Relaxed structures from a DFT study of K on B's site in BAs (F-43m)

They can include metastable forms and reference structures, such as a clean host or a free molecule. Learned potentials proposed many of the starting structures, and made any amorphous part.

A periodic cell (As64B63K, charge +2), relaxed in r2SCAN with forces of up to 0.12 eV/Å left:
128
Lattice="-9.5689 0 9.5689 0 9.5689 9.5689 -9.5689 9.5689 0" pbc="T T T"
B -2.402 2.403 0.006
B -4.776 4.778 0.022
K -9.094 9.143 0.466
B -2.475 0.06 2.445
B -4.814 2.419 2.402
B -0.062 2.479 2.448
B -7.202 4.816 2.392
B -2.418 4.815 2.401
B -4.815 7.204 2.392
As -3.616 3.617 3.591
As -6.009 6.01 3.586
As -8.41 8.414 3.601
As -10.789 10.79 3.617
B -4.805 0.051 4.793
B -7.198 2.421 4.784
B -2.424 2.426 4.792
B -9.574 4.782 4.814
B -4.811 4.813 4.784
B -0.051 4.808 4.795
B -11.979 7.19 4.811
B -7.202 7.204 4.781
B -2.42 7.198 4.782
B -9.595 9.597 4.803
B -4.778 9.575 4.817
B -7.186 11.982 4.816
As -6.006 3.617 5.979
As -8.394 6.007 5.986
As -3.616 6.007 5.979
As -10.785 8.394 5.998
As -6.006 8.395 5.987
As -13.175 10.793 5.992
As -8.393 10.787 5.999
As -10.792 13.175 5.992
B -7.155 0.058 7.12
B -0.065 7.152 7.117
B -9.59 2.401 7.197
B -4.808 2.424 7.174
B -11.967 4.79 7.199
B -7.196 4.814 7.176
B -2.423 4.807 7.173
B -14.354 7.188 7.185
B -9.586 7.198 7.187
B -4.813 7.197 7.176
B -11.98 9.594 7.184
B -7.196 9.589 7.187
B -2.403 9.592 7.194
B -9.592 11.982 7.184
B -4.788 11.969 7.199
B -7.186 14.356 7.187
As -8.397 3.628 8.371
As -10.781 6.004 8.384
As -6.005 6.006 8.373
As -13.167 8.393 8.379
As -8.392 8.394 8.381
As -3.628 8.399 8.369
As -15.555 10.789 8.379
As -10.783 10.784 8.381
As -6.003 10.783 8.384
As -13.175 13.175 8.372
As -8.392 13.168 8.379
As -10.79 15.553 8.377
B -7.151 2.478 9.541
B -4.803 4.808 9.542
B -2.476 7.152 9.538
B -9.584 4.81 9.58
B -11.977 7.198 9.577
B -7.195 7.198 9.576
B -14.361 9.597 9.567
B -9.587 9.588 9.576
B -4.809 9.587 9.58
B -11.981 11.982 9.57
B -7.196 11.979 9.578
B -9.596 14.362 9.566
As -8.41 15.564 10.749
As -10.795 3.629 10.768
As -13.177 6.007 10.771
As -8.392 6.009 10.772
As -15.563 8.413 10.75
As -10.783 8.393 10.772
As -6.007 8.394 10.773
As -13.166 10.786 10.77
As -8.392 10.784 10.772
As -3.628 10.797 10.769
As -15.514 13.228 10.789
As -10.784 13.167 10.77
As -6.006 13.178 10.772
As -13.221 15.519 10.785
As -17.62 11.238 11.123
As -11.212 17.643 11.093
B -7.19 4.823 11.973
B -9.588 7.197 11.969
B -4.816 7.195 11.97
B -16.716 9.632 12.012
B -11.977 9.589 11.966
B -7.195 9.591 11.969
B -14.349 11.983 11.975
B -9.587 11.978 11.966
B -11.979 14.354 11.972
B -9.625 16.725 12.002
As -10.791 6.008 13.162
As -13.177 8.396 13.157
As -8.393 8.394 13.158
As -15.51 10.801 13.222
As -10.782 10.783 13.163
As -6.007 10.792 13.163
As -17.941 13.228 13.22
As -13.161 13.167 13.181
As -8.394 13.179 13.157
As -10.797 15.519 13.214
As -15.564 15.57 13.171
As -13.223 17.946 13.216
B -7.194 7.197 14.347
B -9.585 9.587 14.354
B -11.966 11.969 14.377
B -14.365 14.366 14.367
As -10.798 8.401 15.538
As -8.4 10.797 15.541
As -17.944 15.524 15.517
As -15.522 17.947 15.517
As -13.167 10.779 15.57
As -15.552 13.168 15.573
As -10.776 13.169 15.57
As -13.165 15.553 15.57
As -17.629 17.621 17.506
As -10.804 10.801 17.94
As -15.509 15.511 17.942
As -13.166 13.167 17.962
B -16.715 16.714 19.099

A periodic cell (As64B63K, charge -1, atomic moments summing to 0.6 μB), relaxed in r2SCAN with forces of up to 0.15 eV/Å left:
128
Lattice="-9.5689 0 9.5689 0 9.5689 9.5689 -9.5689 9.5689 0" pbc="T T T"
K -9.569 9.568 0.904
As -3.587 3.587 3.578
As -5.982 5.982 3.578
As -8.376 8.375 3.591
As -10.763 10.761 3.59
B -4.816 0.002 4.815
B -2.393 2.393 4.778
B -9.566 4.754 4.815
B -4.785 4.785 4.777
B -0.002 4.816 4.816
B -11.969 7.169 4.804
B -7.176 7.176 4.779
B -9.569 9.569 4.792
B -4.753 9.567 4.816
B -7.169 11.97 4.805
As -5.981 3.587 5.973
As -8.373 5.979 5.978
As -3.588 5.982 5.972
As -10.767 8.371 5.987
As -5.979 8.373 5.977
As -13.159 10.765 5.978
As -8.37 10.767 5.987
As -10.765 13.159 5.978
B -4.781 2.391 7.169
B -11.962 4.777 7.184
B -7.178 4.789 7.169
B -2.391 4.781 7.169
B -14.361 7.176 7.184
B -9.567 7.175 7.178
B -4.789 7.178 7.169
B -11.963 9.571 7.178
B -7.175 9.567 7.178
B -9.571 11.963 7.178
B -4.777 11.962 7.184
B -7.176 14.362 7.184
As -8.382 3.588 8.35
As -10.764 5.977 8.375
As -5.981 5.981 8.363
As -13.16 8.374 8.375
As -8.372 8.372 8.373
As -3.589 8.382 8.35
As -15.551 10.754 8.35
As -10.766 10.766 8.372
As -5.978 10.764 8.374
As -13.157 13.157 8.362
As -8.374 13.16 8.374
As -10.755 15.55 8.351
B -7.107 2.463 9.501
B -4.785 4.785 9.534
B -2.463 7.107 9.502
B -9.561 4.782 9.567
B -11.961 7.177 9.569
B -7.175 7.176 9.566
B -14.356 9.577 9.567
B -9.569 9.569 9.569
B -4.782 9.562 9.567
B -11.963 11.963 9.566
B -7.177 11.961 9.569
B -9.577 14.356 9.566
As -15.501 13.205 10.741
As -13.205 15.501 10.741
As -10.762 3.581 10.751
As -13.158 5.98 10.765
As -8.371 5.984 10.763
As -15.556 8.376 10.751
As -10.765 8.372 10.766
As -5.984 8.371 10.764
As -13.154 10.766 10.763
As -8.372 10.765 10.766
As -3.582 10.762 10.751
As -10.766 13.154 10.763
As -5.98 13.158 10.764
As -8.376 15.556 10.75
As -17.417 11.288 11.206
As -11.282 17.424 11.197
B -9.56 2.467 12.021
B -11.953 4.783 11.955
B -7.171 4.801 11.963
B -14.355 7.185 11.955
B -9.568 7.177 11.962
B -4.8 7.172 11.962
B -16.67 9.578 12.021
B -11.96 9.571 11.961
B -7.178 9.568 11.961
B -2.468 9.559 12.02
B -14.337 11.967 11.963
B -9.571 11.961 11.961
B -4.783 11.954 11.956
B -11.966 14.339 11.963
B -7.184 14.355 11.955
B -9.579 16.669 12.02
As -10.764 5.982 13.161
As -13.155 8.374 13.16
As -8.373 8.372 13.159
As -15.489 10.764 13.218
As -10.765 10.764 13.16
As -5.982 10.763 13.16
As -17.944 13.218 13.217
As -13.152 13.153 13.164
As -8.374 13.155 13.159
As -10.764 15.489 13.217
As -15.553 15.554 13.163
As -13.217 17.944 13.217
B -11.956 7.182 14.35
B -7.182 11.957 14.349
B -9.568 9.569 14.353
B -11.959 11.959 14.36
B -14.353 14.354 14.358
B -16.747 16.748 14.36
As -10.762 8.375 15.552
As -13.151 10.76 15.556
As -8.375 10.762 15.552
As -15.545 13.161 15.566
As -10.76 13.152 15.556
As -13.161 15.545 15.566
As -17.947 15.555 15.556
As -15.555 17.947 15.555
B -11.963 9.594 16.727
B -9.594 11.963 16.727
B -19.112 16.744 16.727
B -16.744 19.112 16.727
As -10.785 10.784 17.886
As -17.923 17.922 17.886
As -13.162 13.162 17.958
As -15.544 15.544 17.958
B -11.962 11.962 19.096
B -14.353 14.354 19.133
B -16.745 16.746 19.096

A periodic cell (As64B63K, charge +1, atomic moments summing to 0.7 μB), relaxed in r2SCAN with forces of up to 0.18 eV/Å left:
128
Lattice="-9.5689 0 9.5689 0 9.5689 9.5689 -9.5689 9.5689 0" pbc="T T T"
B -2.374 2.374 0.004
B -4.786 4.786 0.019
B -7.2 7.199 -0.001
K -9.533 9.54 0.862
B -4.782 2.387 2.396
B -7.185 4.79 2.396
B -2.387 4.782 2.396
B -4.792 7.184 2.397
As -3.587 3.586 3.586
As -5.984 5.983 3.587
As -8.388 8.387 3.604
As -10.753 10.752 3.602
B -4.811 0.012 4.818
B -7.174 2.395 4.782
B -2.392 2.392 4.782
B -9.557 4.757 4.823
B -4.785 4.785 4.782
B -0.011 4.811 4.818
B -11.973 7.167 4.829
B -7.179 7.179 4.781
B -2.396 7.173 4.781
B -9.571 9.57 4.812
B -4.756 9.556 4.824
B -7.165 11.972 4.83
As -5.98 3.591 5.978
As -8.374 5.986 5.986
As -3.591 5.979 5.977
As -10.768 8.371 6.005
As -5.986 8.373 5.986
As -13.154 10.763 5.985
As -8.371 10.767 6.005
As -10.764 13.153 5.985
B -9.561 2.396 7.166
B -4.778 2.396 7.171
B -11.956 4.774 7.205
B -7.173 4.794 7.171
B -2.396 4.778 7.17
B -14.362 7.181 7.204
B -9.567 7.176 7.192
B -4.794 7.173 7.171
B -0.007 7.163 7.154
B -11.963 9.573 7.191
B -7.176 9.566 7.191
B -2.396 9.561 7.165
B -9.573 11.963 7.19
B -4.773 11.956 7.204
B -7.181 14.362 7.204
As -8.373 3.606 8.364
As -10.762 5.981 8.389
As -5.984 5.984 8.371
As -13.156 8.375 8.389
As -8.372 8.372 8.385
As -3.607 8.373 8.364
As -15.534 10.763 8.363
As -10.767 10.767 8.385
As -5.982 10.762 8.388
As -13.153 13.153 8.37
As -8.376 13.156 8.387
As -10.763 15.532 8.363
B -7.092 2.478 9.508
B -4.783 4.786 9.537
B -2.476 7.093 9.508
B -9.558 4.789 9.579
B -11.959 7.179 9.583
B -7.175 7.175 9.578
B -14.349 9.581 9.578
B -9.569 9.57 9.579
B -4.789 9.559 9.579
B -11.964 11.963 9.579
B -7.179 11.959 9.582
B -9.581 14.348 9.578
As -10.749 3.589 10.767
As -13.157 5.984 10.775
As -8.37 5.987 10.777
As -15.552 8.393 10.766
As -10.764 8.375 10.776
As -5.987 8.37 10.777
As -3.589 10.749 10.767
As -13.152 10.767 10.778
As -8.375 10.764 10.776
As -15.487 13.218 10.779
As -10.768 13.151 10.778
As -5.984 13.156 10.774
As -13.215 15.49 10.779
As -8.394 15.551 10.766
As -11.252 17.465 11.138
As -17.451 11.266 11.152
B -9.569 7.179 11.972
B -16.672 9.603 12.029
B -11.959 9.571 11.973
B -7.178 9.569 11.971
B -19.113 12.034 12.026
B -14.33 11.967 11.986
B -9.571 11.959 11.973
B -11.967 14.332 11.984
B -16.738 14.377 11.982
B -14.373 16.739 11.982
B -9.604 16.673 12.025
B -12.033 19.113 12.024
As -10.766 5.981 13.163
As -13.156 8.372 13.163
As -8.373 8.373 13.167
As -15.487 10.778 13.241
As -10.764 10.763 13.17
As -5.981 10.766 13.162
As -13.149 13.15 13.19
As -17.925 13.218 13.236
As -8.373 13.155 13.163
As -10.781 15.489 13.238
As -15.553 15.555 13.187
As -13.217 17.927 13.236
B -9.568 9.568 14.359
B -11.953 11.952 14.379
B -14.352 14.352 14.38
B -16.752 16.752 14.373
As -10.771 8.367 15.54
As -8.367 10.769 15.542
As -13.156 10.759 15.567
As -15.541 13.164 15.59
As -10.761 13.155 15.567
As -17.943 15.544 15.559
As -13.164 15.541 15.59
As -15.545 17.942 15.559
B -7.164 9.574 16.725
As -10.807 10.806 17.844
As -17.896 17.892 17.814
As -13.157 13.157 17.97
As -15.553 15.553 17.969

A periodic cell (As27B26K), relaxed in r2SCAN with forces of up to 0.11 eV/Å left:
54
Lattice="-7.1767 0 7.1767 0 7.1767 7.1767 -7.1767 7.1767 0" pbc="T T T"
B -2.476 0.168 2.448
B -0.043 2.397 2.372
B -4.829 2.477 2.403
B -7.243 4.792 2.481
As -3.62 3.669 3.594
As -6.025 6.049 3.587
As -8.413 8.446 3.622
B -4.796 0.216 4.791
B -7.226 2.414 4.836
B -2.411 2.502 4.812
B -9.571 4.777 4.83
B -4.829 4.85 4.798
B -7.223 7.224 4.799
B -4.808 9.584 4.783
As -6.018 3.637 5.985
As -8.401 6.02 5.991
As -3.625 6.051 5.988
As -6.017 8.417 5.986
As -10.776 8.486 6.009
As -8.378 10.866 6.013
B -9.552 2.376 7.174
B -4.825 2.473 7.198
B -11.886 4.757 7.15
B -7.213 4.821 7.191
B -2.47 4.838 7.218
B -9.602 7.228 7.175
B -4.83 7.221 7.197
B -7.212 9.617 7.187
K -7.052 13.441 7.254
As -8.405 3.608 8.371
As -10.796 6.029 8.363
As -6.023 6.019 8.378
As -8.407 8.417 8.377
As -3.65 8.441 8.377
As -13.149 8.478 8.372
As -10.826 10.779 8.382
As -6.027 10.826 8.367
As -8.866 12.951 8.845
B -9.59 4.833 9.561
B -4.865 4.782 9.561
B -12.002 7.245 9.56
B -7.205 7.225 9.577
B -9.609 9.591 9.589
As -13.229 10.718 10.718
As -8.404 6.033 10.766
As -10.795 8.373 10.768
As -6.03 8.46 10.757
As -8.394 10.737 10.821
As -10.859 13.108 10.836
B -7.167 4.797 11.878
B -9.599 7.247 11.97
As -12.63 12.814 12.612
As -8.375 8.37 13.165
As -10.727 10.709 13.185

A periodic cell (As27B26K), relaxed in r2SCAN with forces of up to 0.19 eV/Å left:
54
Lattice="-7.1767 0 7.1767 0 7.1767 7.1767 -7.1767 7.1767 0" pbc="T T T"
B -4.716 2.377 2.385
B -7.048 4.739 2.431
B -9.547 7.18 2.436
As -3.537 3.59 3.587
As -5.947 5.981 3.6
As -8.332 8.377 3.588
B -7.015 2.395 4.759
B -9.581 4.799 4.82
B -4.735 4.781 4.791
B -11.903 7.178 4.784
B -7.16 7.167 4.793
B -9.527 9.575 4.803
As -5.921 3.587 5.992
As -8.358 5.98 5.984
As -3.561 5.989 5.988
As -10.738 8.378 5.983
As -5.964 8.371 5.979
As -8.327 10.776 6
K -0.898 6.994 6.915
B -9.573 2.454 7.168
B -11.945 4.797 7.187
B -7.154 4.778 7.168
B -9.555 7.171 7.182
B -4.765 7.173 7.181
B -11.969 9.518 7.196
B -7.153 9.559 7.193
B -9.598 11.883 7.233
As -13.211 8.337 8.316
As -3.529 8.351 8.348
As -8.342 3.586 8.369
As -10.76 5.983 8.375
As -5.964 5.975 8.368
As -8.36 8.364 8.371
As -10.824 10.696 8.367
As -5.934 10.74 8.369
As -8.633 12.725 8.854
B -12.012 7.18 9.515
B -9.597 9.527 9.549
B -9.538 4.796 9.566
B -7.149 7.181 9.567
B -14.309 9.561 9.56
B -11.964 11.948 9.578
As -10.853 8.347 10.683
As -5.909 8.353 10.735
As -8.344 5.995 10.767
As -8.419 10.71 10.804
As -13.173 10.764 10.761
As -10.773 13.156 10.778
B -9.627 7.224 11.852
B -11.967 9.575 11.956
B -14.283 11.978 11.969
As -8.75 8.911 12.628
As -13.003 13.119 13.08
As -10.808 10.793 13.19

A periodic cell (As27B26K), relaxed in r2SCAN with forces of up to 0.17 eV/Å left:
54
Lattice="-7.1767 0 7.1767 0 7.1767 7.1767 -7.1767 7.1767 0" pbc="T T T"
B -0.054 2.386 2.398
B -2.408 4.75 2.352
B -4.772 7.105 2.399
As -3.605 3.557 3.556
As -5.992 5.957 3.563
As -8.385 8.344 3.557
B -0.085 4.748 4.736
B -2.417 7.072 4.736
B -2.409 2.369 4.765
B -4.797 4.749 4.767
B -7.175 7.167 4.761
B -4.789 9.558 4.794
As -5.999 3.565 5.969
As -3.597 5.938 5.962
As -8.374 5.972 5.95
As -10.774 8.346 5.964
As -5.987 8.358 5.958
As -8.399 10.749 5.959
K -6.643 0.522 6.653
B -4.782 7.162 7.147
B -7.181 9.562 7.149
B -7.182 4.773 7.157
B -9.57 7.162 7.159
B -11.905 9.613 7.203
B -2.415 9.563 7.178
B -4.773 11.922 7.186
B -9.538 11.98 7.173
As -8.366 3.559 8.337
As -10.773 5.97 8.343
As -5.978 5.967 8.341
As -3.577 8.347 8.346
As -8.375 8.366 8.343
As -10.707 10.818 8.341
As -5.993 10.764 8.347
As -8.306 13.213 8.253
As -12.837 8.669 8.783
B -4.767 4.795 9.543
B -7.186 7.155 9.531
B -4.795 9.546 9.53
B -9.549 9.582 9.539
B -7.192 12.003 9.494
B -9.517 14.319 9.495
As -8.391 5.947 10.699
As -5.991 8.349 10.72
As -8.352 10.824 10.675
As -10.698 13.168 10.678
As -10.742 8.383 10.76
As -13.149 10.777 10.76
B -4.732 7.129 11.859
B -7.22 9.61 11.855
B -9.56 11.958 11.933
As -8.8 8.685 12.734
As -12.811 12.707 12.728
As -10.755 10.765 13.169

A periodic cell (As27B26K, charge +2), relaxed in HSE06:
54
Lattice="-7.1767 0 7.1767 0 7.1767 7.1767 -7.1767 7.1767 0" pbc="T T T"
K -0.48 0.539 0.491
B -7.1 4.731 2.384
B -4.728 7.086 2.387
As -3.559 3.554 3.556
As -5.962 5.956 3.59
As -8.334 8.335 3.567
B -2.376 7.08 4.738
B -4.755 4.741 4.763
B -7.153 7.155 4.773
B -9.541 9.539 4.754
As -10.73 8.334 5.944
As -8.339 10.728 5.944
As -5.968 3.569 5.969
As -8.357 5.967 5.959
As -3.584 5.958 5.967
As -5.966 8.36 5.958
B -2.379 4.728 7.104
B -11.901 9.551 7.11
B -7.157 4.775 7.153
B -9.546 7.159 7.162
B -4.778 7.157 7.152
B -7.161 9.546 7.161
As -8.338 3.577 8.331
As -10.729 5.948 8.336
As -5.969 5.968 8.347
As -8.348 8.348 8.341
As -3.58 8.341 8.33
As -5.952 10.732 8.338
As -10.758 10.758 8.401
As -12.697 8.67 8.708
As -8.655 12.726 8.667
B -9.545 4.751 9.546
B -7.163 7.16 9.545
B -9.532 9.539 9.535
B -4.757 9.544 9.546
B -4.793 4.795 9.577
B -14.3 9.607 9.603
B -9.595 14.311 9.588
As -8.34 5.943 10.722
As -5.95 8.338 10.724
As -10.748 8.415 10.758
As -13.162 10.818 10.805
As -8.401 10.752 10.757
As -10.809 13.159 10.798
B -7.106 9.546 11.91
B -11.967 9.593 11.967
B -14.337 11.985 11.982
B -9.585 11.968 11.965
B -11.983 14.338 11.977
As -8.716 8.691 12.694
As -10.821 10.825 13.165
As -13.201 13.199 13.17
B -9.621 9.618 14.297
B -12.005 12.004 14.337

A periodic cell (As27B26K, charge +1, net moment 1 μB), relaxed in HSE06 with forces of up to 0.16 eV/Å left:
54
Lattice="-7.1767 0 7.1767 0 7.1767 7.1767 -7.1767 7.1767 0" pbc="T T T"
K -7.179 7.183 0.969
As -3.586 3.591 3.521
As -6.002 6.007 3.531
As -8.347 8.353 3.532
B -2.381 2.386 4.707
B -4.792 4.797 4.707
B -7.174 7.18 4.763
As -5.982 3.623 5.917
As -3.619 5.99 5.916
As -10.73 8.369 5.916
As -8.366 10.738 5.917
As -8.368 5.985 5.954
As -5.98 8.375 5.955
B -4.735 2.44 7.021
B -2.438 4.743 7.021
B -9.559 7.19 7.15
B -7.163 4.795 7.15
B -4.789 7.17 7.15
B -7.186 9.565 7.15
As -8.353 3.591 8.324
As -10.764 6 8.324
As -5.981 5.988 8.348
As -8.367 8.372 8.348
As -3.584 8.36 8.324
As -5.995 10.769 8.323
As -10.763 10.768 8.455
As -12.667 8.866 8.65
As -8.857 12.671 8.649
B -9.566 4.788 9.519
B -7.174 7.18 9.546
B -4.783 9.572 9.519
B -7.136 2.479 9.582
B -4.818 4.824 9.6
B -2.471 7.145 9.583
B -11.879 7.215 9.582
B -9.53 9.537 9.6
B -7.212 11.881 9.581
As -8.377 5.977 10.717
As -5.971 8.383 10.717
As -10.712 8.372 10.816
As -8.364 10.716 10.816
As -13.161 10.821 10.817
As -10.814 13.165 10.817
B -7.197 4.818 11.948
B -9.538 7.156 11.945
B -4.812 7.203 11.946
B -7.151 9.543 11.947
B -11.948 9.584 11.975
B -9.577 11.953 11.975
As -8.355 8.36 13.056
As -13.174 13.179 13.061
As -10.763 10.768 13.177
B -9.533 9.54 14.309
B -11.991 11.997 14.31

A periodic cell (As27B26K), relaxed in HSE06:
54
Lattice="-7.1767 0 7.1767 0 7.1767 7.1767 -7.1767 7.1767 0" pbc="T T T"
K -7.174 7.184 0.988
As -3.587 3.591 3.51
As -6.001 6.004 3.506
As -8.35 8.354 3.507
B -2.377 2.381 4.693
B -4.797 4.8 4.693
B -7.176 7.178 4.743
As -5.989 3.618 5.899
As -8.367 5.986 5.945
As -3.619 5.995 5.898
As -10.734 8.363 5.897
As -5.984 8.372 5.944
As -8.363 10.74 5.9
B -4.74 2.434 6.988
B -2.436 4.747 6.99
B -7.162 4.795 7.142
B -9.56 7.19 7.142
B -4.792 7.168 7.142
B -7.189 9.563 7.142
As -8.36 3.59 8.313
As -10.765 5.993 8.314
As -5.982 5.987 8.348
As -8.369 8.371 8.348
As -3.586 8.366 8.314
As -5.99 10.768 8.312
As -10.764 10.768 8.433
As -12.663 8.871 8.619
As -8.861 12.668 8.615
B -9.558 4.796 9.518
B -4.794 9.562 9.518
B -7.134 2.485 9.569
B -4.817 4.82 9.597
B -2.476 7.14 9.57
B -11.874 7.219 9.57
B -7.176 7.179 9.55
B -9.534 9.539 9.596
B -7.217 11.875 9.568
As -8.373 5.982 10.738
As -5.979 8.376 10.737
As -10.712 8.359 10.812
As -8.354 10.714 10.811
As -13.175 10.822 10.812
As -10.815 13.176 10.811
B -7.167 4.824 11.957
B -9.534 7.188 11.952
B -4.817 7.169 11.952
B -7.185 9.535 11.955
B -11.952 9.582 11.96
B -9.577 11.953 11.96
As -8.343 8.343 13.129
As -13.184 13.192 13.131
As -10.764 10.767 13.162
B -9.548 9.551 14.281
B -11.979 11.984 14.281

A periodic cell (As27B26K, charge -1, net moment 1 μB), relaxed in HSE06:
54
Lattice="-7.1767 0 7.1767 0 7.1767 7.1767 -7.1767 7.1767 0" pbc="T T T"
K -7.176 7.18 0.975
As -3.587 3.591 3.515
As -5.989 5.993 3.523
As -8.362 8.366 3.523
B -2.384 2.388 4.712
B -4.791 4.793 4.712
B -7.175 7.179 4.748
As -5.991 3.597 5.901
As -8.373 5.981 5.944
As -3.595 5.994 5.9
As -10.756 8.365 5.9
As -5.978 8.376 5.944
As -8.36 10.761 5.901
B -4.758 2.422 7.008
B -2.417 4.759 7.007
B -7.162 4.788 7.138
B -9.568 7.192 7.138
B -4.782 7.166 7.138
B -7.189 9.571 7.138
As -8.362 3.585 8.314
As -10.771 5.993 8.315
As -5.977 5.982 8.341
As -8.374 8.377 8.341
As -3.579 8.367 8.316
As -5.988 10.775 8.314
As -10.764 10.768 8.353
As -12.631 8.904 8.715
As -8.896 12.632 8.713
B -9.558 4.796 9.515
B -7.175 7.179 9.538
B -4.793 9.563 9.516
B -7.159 2.473 9.583
B -4.799 4.803 9.568
B -11.885 7.195 9.584
B -2.466 7.164 9.584
B -9.551 9.556 9.568
B -7.192 11.885 9.583
As -8.37 5.985 10.733
As -5.981 8.374 10.733
As -10.712 8.36 10.792
As -8.354 10.713 10.792
As -13.174 10.822 10.792
As -10.816 13.176 10.792
B -7.157 4.817 11.946
B -9.54 7.199 11.943
B -4.812 7.16 11.944
B -7.194 9.541 11.946
B -11.951 9.582 11.95
B -9.578 11.952 11.95
As -8.345 8.345 13.117
As -13.183 13.19 13.117
As -10.764 10.767 13.154
B -9.549 9.553 14.275
B -11.979 11.983 14.275

A periodic cell (As27B26K, charge -2), relaxed in HSE06 with forces of up to 0.20 eV/Å left:
54
Lattice="-7.1767 0 7.1767 0 7.1767 7.1767 -7.1767 7.1767 0" pbc="T T T"
K -7.173 7.185 0.956
As -3.587 3.591 3.527
As -5.977 5.981 3.543
As -8.374 8.379 3.544
B -2.391 2.395 4.738
B -4.784 4.787 4.737
B -7.175 7.179 4.752
As -5.997 3.577 5.905
As -8.378 5.977 5.939
As -3.574 5.998 5.905
As -10.778 8.36 5.906
As -5.972 8.382 5.939
As -8.354 10.781 5.906
B -4.776 2.408 7.029
B -2.399 4.774 7.03
B -7.167 4.781 7.135
B -9.575 7.188 7.136
B -4.776 7.17 7.135
B -7.184 9.577 7.136
As -8.365 3.577 8.317
As -10.779 5.99 8.319
As -5.973 5.977 8.33
As -8.378 8.381 8.33
As -3.572 8.368 8.32
As -10.764 10.767 8.256
As -5.986 10.782 8.318
As -12.598 8.938 8.814
As -8.934 12.593 8.817
B -9.56 4.794 9.516
B -4.784 4.786 9.531
B -7.175 7.18 9.523
B -9.569 9.572 9.531
B -4.791 9.564 9.516
B -7.183 2.462 9.597
B -11.897 7.171 9.597
B -2.454 7.186 9.598
B -7.168 11.898 9.597
As -8.366 5.988 10.726
As -5.985 8.37 10.727
As -10.709 8.361 10.769
As -8.357 10.712 10.768
As -13.172 10.824 10.769
As -10.819 13.173 10.769
B -7.146 4.813 11.939
B -4.809 7.148 11.936
B -9.542 7.21 11.936
B -7.206 9.547 11.937
B -11.95 9.583 11.938
B -9.578 11.952 11.938
As -8.349 8.351 13.108
As -10.764 10.768 13.142
As -13.179 13.185 13.11
B -9.554 9.558 14.27
B -11.973 11.977 14.27

A periodic cell (As27B26K, charge +2), relaxed in DD-RSH-CAM:
54
Lattice="-7.1767 0 7.1767 0 7.1767 7.1767 -7.1767 7.1767 0" pbc="T T T"
K -0.483 0.543 0.491
B -7.097 4.731 2.384
B -4.728 7.083 2.388
As -3.558 3.553 3.557
As -5.962 5.957 3.591
As -8.334 8.335 3.566
B -7.105 2.369 4.734
B -2.376 7.078 4.739
B -4.755 4.741 4.764
B -7.153 7.155 4.773
B -9.541 9.538 4.754
As -10.729 8.333 5.944
As -8.339 10.727 5.943
As -5.968 3.569 5.97
As -8.356 5.967 5.958
As -3.585 5.958 5.967
As -5.966 8.36 5.957
B -2.378 4.727 7.101
B -11.902 9.55 7.108
B -7.157 4.776 7.153
B -9.545 7.159 7.162
B -4.779 7.157 7.152
B -7.16 9.545 7.161
As -8.339 3.578 8.331
As -10.728 5.947 8.336
As -5.969 5.968 8.347
As -8.347 8.348 8.34
As -3.581 8.341 8.329
As -5.952 10.731 8.337
As -10.758 10.758 8.4
As -12.697 8.67 8.71
As -8.654 12.726 8.667
B -9.545 4.75 9.547
B -7.163 7.16 9.545
B -9.531 9.539 9.536
B -4.757 9.543 9.547
B -4.793 4.795 9.577
B -14.302 9.607 9.602
B -9.594 14.312 9.586
As -8.339 5.943 10.722
As -5.95 8.338 10.724
As -10.748 8.413 10.758
As -13.163 10.818 10.804
As -8.398 10.752 10.757
As -10.809 13.16 10.797
B -11.966 9.593 11.966
B -14.336 11.986 11.983
B -9.585 11.967 11.964
B -11.984 14.338 11.978
As -8.721 8.695 12.692
As -10.821 10.825 13.165
As -13.205 13.203 13.174
B -9.621 9.618 14.3
B -12.006 12.005 14.338

A periodic cell (As27B26K, charge +1, net moment 1 μB), relaxed in DD-RSH-CAM with forces of up to 0.14 eV/Å left:
54
Lattice="-7.1767 0 7.1767 0 7.1767 7.1767 -7.1767 7.1767 0" pbc="T T T"
K -7.179 7.183 0.974
As -3.586 3.591 3.52
As -6.003 6.007 3.531
As -8.347 8.353 3.532
B -2.38 2.386 4.707
B -4.792 4.797 4.706
B -7.174 7.18 4.764
As -5.983 3.624 5.917
As -3.62 5.991 5.915
As -10.729 8.368 5.915
As -8.365 10.737 5.917
As -8.369 5.984 5.954
As -5.98 8.376 5.954
B -4.734 2.44 7.018
B -2.438 4.743 7.019
B -7.164 4.795 7.151
B -9.559 7.189 7.15
B -4.789 7.171 7.151
B -7.185 9.565 7.151
As -8.354 3.59 8.323
As -10.765 6 8.323
As -5.981 5.988 8.347
As -8.367 8.372 8.347
As -3.583 8.361 8.323
As -5.995 10.77 8.323
As -10.763 10.768 8.454
As -12.664 8.869 8.653
As -8.859 12.669 8.652
B -9.566 4.788 9.518
B -7.174 7.18 9.546
B -4.783 9.572 9.518
B -7.138 2.478 9.582
B -4.818 4.824 9.601
B -2.469 7.147 9.583
B -11.881 7.213 9.582
B -9.53 9.537 9.6
B -7.21 11.882 9.581
As -8.378 5.976 10.716
As -5.971 8.384 10.716
As -10.712 8.371 10.816
As -8.364 10.717 10.816
As -13.162 10.821 10.817
As -10.813 13.166 10.817
B -7.198 4.819 11.948
B -9.537 7.156 11.945
B -4.813 7.203 11.947
B -7.15 9.542 11.947
B -11.948 9.585 11.975
B -9.578 11.952 11.975
As -8.349 8.355 13.06
As -13.179 13.184 13.064
As -10.763 10.768 13.179
B -9.531 9.538 14.308
B -11.993 11.999 14.308
